Simulation summary

With DFT (LDA), we obtain for a sheet of TiS2 (P-3m1) (3 layers) a work function φ of 6.10 eV. Calculations on a freestanding sheet of orthorhombic MoO3 (2-layer-thick film) with HSE06@PBE yield an EA of 6.30 eV. Experimentally, MoO3 (Pnma) has an electron affinity of 6.4 eV. Calculations on HfZr7C6N2 (C2/m) with r2SCAN+rVV10 (remark: doubtful: it includes the strain energy of another functional's geometry) yield a formation enthalpy of -1.39 eV/atom. With DFT-PBEsol, we obtain for a neutral Ge_{Si} center in ordered Ge0.5Si0.5O2 (P21) (cell size N_atoms = 24) an average outward movement of the atoms coordinating the defect site of 0.123 Å and a displacement d_max of the most displaced host atom of 0.164 Å. With r2SCAN+rVV10, we obtain for the (100) surface of RuB2 (Pmmn) (5.7 Å film) an average DOS within approximately ±0.2 eV of the Fermi level of 0.336 states/eV per atom. Calculations on BeSnP2 (I-42d) with HSE06@PBE yield a calculated minimum direct energy gap of 1.680 eV. Calculations on Cs substituting for Rb (site 3 of 3) in Rb2Zr3OF12 (R-3m) (1 in 4) with DFT-PBEsol yield a lattice parameter a of 7.721 Å, a c of 30.25 Å, an average distance from the dopant site to its 6 nearest neighbors of 2.939 Å and a relative change in volume per atom of 1.751 %. Calculations on the (11-20) surface of In2Ga2AlAs5 (R3m) (6.2 Å film) with DFT-PBEsol yield an average distance from each atom to its closest neighbor of 2.480 Å, a slab thickness d between the centres of the outermost atoms of 4.841 Å and a shortest nearest-neighbor distance of 2.427 Å. Calculations on a neutral S interstitial in Cd4Hg2S5Te (P1) (24-atom cell) with DFT-PBE yield a displacement d_max of the most displaced host atom of 1.124 Å. With DFT-PBE, we obtain for the (11-20) facet of InN (slab thickness = 5.4 Å) an EA of 4.81 eV. When InN (P63mc) is measured, the electron affinity is 5.8 eV (approximate value). Calculations on the (11-20) surface of NbMoN2 (P-6m2) (4.3 Å film) with DFT-PBEsol yield a γ_surf of 2.69 J/m2. Calculations on wurtzite MgO (P63mc) with DFT-PBE yield a V/N of 12.2 Å³/atom. As measured, MgO (Fm-3m) has a volume of 9.33 Å³/atom (diffraction). Calculations on the (100) facet of ordered Hf0.5Zr0.5O2 (Pmmn) (slab thickness = 3.5 Å) with PBE0@PBE yield a calculated minimum direct energy gap of 6.310 eV. With DFT-PBE, we obtain for Pb2ZrTiO6 (Pmm2) a static k value of 143.4. As measured, PbZr0.5Ti0.5O3 (alloy) has a static permittivity of 625 (bulk ceramic). Calculations on Sb substituting for W in NbWSe4 (P-6m2) (1 in 4) with DFT-PBEsol (remark: doubtful: it includes the strain energy of another functional's geometry) yield a substitution energy E_sub of 3.75 eV. With DFT-r2SCAN, we obtain for the (0001) surface of β-Si3N4 (P63/m) (4.4 Å film) an EA of 4.46 eV. In the lab, Si3N4 (amorphous) shows an electron affinity of 2.1 eV. Calculations on a film with its surfaces parallel to the (11-20) planes of Bi (thickness ≈ 9 Å, Sn substituted for the outermost Bi) with DFT-PBE yield a work function φ of 4.17 eV. With DFT-r2SCAN, we obtain for the (11-20) facet of HfWC (P3m1) (slab thickness = 6.2 Å) an average DOS within approximately ±0.2 eV of the Fermi level of 0.587 states/eV per atom. Calculations on a neutral V_{N} center (next to 3 Mo and 3 Nb) in Nb2MoN3 (P-6m2) (cell size N_atoms = 24) with DFT (LDA) (remark: doubtful) yield an average DOS within approximately ±0.4 eV of the Fermi level of 0.333 states/eV per atom. With r2SCAN+rVV10, we obtain for a freestanding sheet of rhombohedral CrCl3 (2-layer-thick film) an EA of 4.86 eV. Calculations on AlCu (C2/m) with DFT-PBEsol yield a formation enthalpy of -0.13 eV/atom. When AlCu (η2, C2/m) is measured, the formation enthalpy is -39.9 kJ/mol, or -0.207 eV/atom. With DFT-PBEsol, we obtain for the (001) facet of ordered Sc0.5In0.5N (I41/amd) (slab thickness = 9.1 Å) an EA of 3.62 eV. With DFT-r2SCAN, we obtain for a Mn_{Fe} center (12-fold site) in Fe2As (P4/nmm) (site fraction 1/16) a lattice parameter a of 3.768 Å, a c of 5.891 Å, an average distance from the dopant site to its 12 nearest neighbors of 2.593 Å and a relative change in volume per atom of -0.365 %. Calculations on a film with its surfaces parallel to the (100) planes of CoCuAl (thickness ≈ 7 Å, Sn substituted for the outermost Al) with vdW-DF yield a net magnetic moment μ of 0.14 μB per atom. Calculations on the (100) facet of Ti3CN2 (C2/m) (slab thickness = 4.5 Å) with DFT (LDA) (remark: doubtful: it includes the strain energy of another functional's geometry) yield a γ_surf of 3.97 J/m2. Calculations on a F_{O} center in AlOCl (Pmmn) (site fraction 1/8) with rev-vdW-DF2 yield a calculated largest energy gap near the Fermi level of 3.014 eV and a calculated highest occupied to lowest unoccupied eigenvalue gap of 0.722 eV. With DFT-PBE, we obtain for Si6CSn3Ge2 (Cm) an average DOS within approximately ±0.4 eV of the Fermi level of 0.343 states/eV per atom. Calculations on Ga3Al3As2Sb4 (Cm) with PET-MAD-S 1.6 (machine-learned potential) yield a bulk modulus of 54 GPa. With DFT-PBEsol, we obtain for a Ge_{Si} center (site 4 of 4) in ordered Zr0.5Ti0.5Si2 (Amm2) (site fraction 1/20) a substitution energy E_sub of 0.23 eV. With PBE+D3(BJ), we obtain for the (010) surface of Ba2AlSb (Amm2) (5.2 Å film) (remark: doubtful: the gap is so narrow that the bands may be crossed or inverted) a calculated minimum direct energy gap of 0.188 eV. Calculations on Pd3In (Pm-3m) with DFT-r2SCAN yield a V/N of 16.1 Å³/atom. Calculations on the (110) facet of CaMgGe (F-43m) (slab thickness = 19.2 Å) with DFT-r2SCAN yield an EA of 2.88 eV.